{"compound": "MnPd2Te3", "space_group": "P21/m, no. 11", "method": "r2SCAN+rVV10", "cell volume per atom [Å³/atom]": 24}
{"compound": "RhPtSn4", "space_group": "P4/mmm, no. 123", "method": "r2SCAN meta-GGA", "cell volume per atom [Å³/atom]": 22}
{"compound": "SrLaMgIn", "space_group": "F-43m, no. 216", "method": "r2SCAN meta-GGA", "cell volume per atom [Å³/atom]": 33}
{"compound": "NiCo2Te4", "space_group": "Fd-3m, no. 227", "method": "r2SCAN meta-GGA", "cell volume per atom [Å³/atom]": 21}
{"compound": "TlCu3Br8", "space_group": "Pm, no. 6", "method": "r2SCAN+U+rVV10", "cell volume per atom [Å³/atom]": 27}
{"compound": "CePdH4", "space_group": "Cmcm, no. 63", "method": "r2SCAN meta-GGA", "cell volume per atom [Å³/atom]": 10}
{"compound": "Mn2FePt9", "space_group": "P4/mmm, no. 123", "method": "r2SCAN meta-GGA", "cell volume per atom [Å³/atom]": 15}
{"compound": "BaAl2Ge2O8", "space_group": "P21/c, no. 14", "method": "r2SCAN meta-GGA", "cell volume per atom [Å³/atom]": 15, "experiment": "BaAl2Ge2O8 (C2/c): volume 15.11 Å³/atom (diffraction)"}
{"compound": "MnP3O9", "space_group": "Cc", "method": "r2SCAN+U", "cell volume per atom [Å³/atom]": 14, "experiment": "MnP3O9 (Pccn): volume 12.66 Å³/atom (diffraction)"}
{"compound": "FrCdSbTe3", "space_group": "P21/m, no. 11", "method": "r2SCAN+rVV10", "cell volume per atom [Å³/atom]": 39}
{"compound": "VFeRuGa", "space_group": "F-43m, no. 216", "method": "r2SCAN meta-GGA", "cell volume per atom [Å³/atom]": 13}
{"compound": "RbNaAgBi", "space_group": "P21/m, no. 11", "method": "r2SCAN+rVV10", "cell volume per atom [Å³/atom]": 32}
{"compound": "Ca2ZnGa7", "space_group": "P-4m2, no. 115", "method": "r2SCAN meta-GGA", "cell volume per atom [Å³/atom]": 19}
{"compound": "Li3Sm2DyTe6", "space_group": "C2/m, no. 12", "method": "r2SCAN+rVV10", "cell volume per atom [Å³/atom]": 29}
{"compound": "MgTi2Rh3", "space_group": "P4/mmm, no. 123", "method": "r2SCAN meta-GGA", "cell volume per atom [Å³/atom]": 15}
{"compound": "Ti2NiIn", "space_group": "P4/mmm, no. 123", "method": "r2SCAN meta-GGA", "cell volume per atom [Å³/atom]": 16}
{"compound": "Cs2SrCu2H6", "space_group": "R-3m, no. 166", "method": "r2SCAN meta-GGA", "cell volume per atom [Å³/atom]": 19}
{"compound": "Ag4IBr3", "space_group": "Pmn21, no. 31", "method": "r2SCAN+rVV10", "cell volume per atom [Å³/atom]": 31}
{"compound": "WMoCr14", "space_group": "P4/mmm, no. 123", "method": "r2SCAN meta-GGA", "cell volume per atom [Å³/atom]": 13}
{"compound": "TbPS", "space_group": "Pnma", "method": "r2SCAN meta-GGA", "cell volume per atom [Å³/atom]": 20}
{"compound": "La3PdAu3", "space_group": "Imm2", "method": "r2SCAN meta-GGA", "cell volume per atom [Å³/atom]": 26}
{"compound": "K3Dy2TmO6", "space_group": "C2/m", "method": "r2SCAN meta-GGA", "cell volume per atom [Å³/atom]": 16}
{"compound": "tungsten(IV) selenide (WSe2)", "space_group": "C2/m, no. 12", "method": "r2SCAN+rVV10", "cell volume per atom [Å³/atom]": 21, "experiment": "WSe2 (P63/mmc): volume 20.26 Å³/atom (diffraction)"}
{"compound": "K2Au2USe4", "space_group": "C2/m, no. 12", "method": "r2SCAN+rVV10", "cell volume per atom [Å³/atom]": 26}
{"compound": "Na2PuSbTe4", "space_group": "P2/m, no. 10", "method": "r2SCAN+rVV10", "cell volume per atom [Å³/atom]": 32}
{"compound": "Hf5Fe4Pt", "space_group": "P4/mmm, no. 123", "method": "r2SCAN meta-GGA", "cell volume per atom [Å³/atom]": 16}
{"compound": "Hf2Ni2Rh4B", "space_group": "I4/mmm, no. 139", "method": "r2SCAN meta-GGA", "cell volume per atom [Å³/atom]": 13}
{"compound": "TlBiMn2O6", "space_group": "R3, no. 146", "method": "r2SCAN+U", "cell volume per atom [Å³/atom]": 12}
{"compound": "K3CuCl5", "space_group": "Ibam, no. 72", "method": "r2SCAN+rVV10", "cell volume per atom [Å³/atom]": 27}
{"compound": "Na4PbCe3S8", "space_group": "R-3m", "method": "r2SCAN meta-GGA", "cell volume per atom [Å³/atom]": 25}
{"compound": "SrAg2AlS4", "space_group": "I222, no. 23", "method": "r2SCAN meta-GGA", "cell volume per atom [Å³/atom]": 22}
{"compound": "Zr4GeN2S", "space_group": "P-6m2, no. 187", "method": "r2SCAN meta-GGA", "cell volume per atom [Å³/atom]": 15}